DFT (r2SCAN) run on GeSi₂C₂Sn (P3m1), neutral vacant Ge site, pure-element reservoirs, 24-atom supercell finished: formation energy = 0.9 eV
DFT (LDA) run on Pb₂SSe (R3̄m) finished: theoretical largest gap near EF = 0.389 eV, theoretical energy gap between occupied and unoccupied states = 0.389 eV; vs experiment: PbS0.5Se0.5 (alloy, Fm-3m): band gap = 0.33 eV (300 K)
hybrid DFT (HSE06) run on Cd₃SeTe₂ (I4̄m2), (100) facet, film thickness 6.7 Å finished: theoretical minimum direct energy gap = 2.185 eV
SevenNet-l3i5 (machine-learned potential) run on MgGaAlO₄ (Imma), neutral vacant O site (next to 1 Al, 2 Ga and 1 Mg), pure-element reservoirs, 28-atom supercell finished: formation energy = 6.1 eV